Simulation summary

Cu12AlZnBi2 (space group P-6m2), -2.4% uniaxial strain along [11-20] by GGA-PBEsol => theoretical band gap 0.00 eV
Sr3Hf2ZrO9 (space group P4/mmm), -3% biaxial strain in the (001) plane by r²SCAN => theoretical band gap 4.11 eV
WMoSSe₃ (space group P3m1), -2% biaxial strain in the (0001) plane by PBE0@PBE => theoretical band gap 1.87 eV
CoPtPdNi (space group Pm), -0.5% biaxial strain in the (001) plane by GGA-PBE => theoretical band gap 0.00 eV
Li₃GeC₂ (space group Imm2), on the lattice of Li3SiC2 by GGA-PBEsol => theoretical band gap 0.87 eV
3R-MoSSe, -2% biaxial strain in the (0001) plane by GW (G₀W₀@PBE) => theoretical band gap 1.08 eV [observed: MoSSe (P3m1): optical gap = 1.68 eV (film, 1 layer, photoluminescence)]
In2Al3As5 (space group R3m) by GW (G₀W₀@PBE) => theoretical band gap 1.52 eV
AlB₃P₄ (space group Pmm2) by HSE => theoretical band gap 0.60 eV
wurtzite Si₀.₅Ge₀.₅ (space group P6₃mc), +1% uniaxial strain along [1-100] by PW91 => theoretical band gap 0.25 eV [observed: Si0.5Ge0.5 (alloy, amorphous): optical gap = 1.43 eV (film, hydrogenated a-Si,Ge:H, about 50 at.% Ge, magnetron sputtered, Tauc plot)]
Sn4S2TeSe (space group Pm), +2.4% biaxial strain in the (001) plane, other dimensions held by HSE06@PBE (remark: doubtful: the step to a band edge, which was taken from another method's bands, may not hold here) => theoretical band gap 1.23 eV
ZrSSe, atomically thin sheet, on the lattice of PtSSe by GGA-PBEsol => theoretical band gap 0.31 eV
LaPdGa2 (space group Cmmm), -3% uniaxial strain along [001] by PBE+rVV10L => theoretical band gap 0.00 eV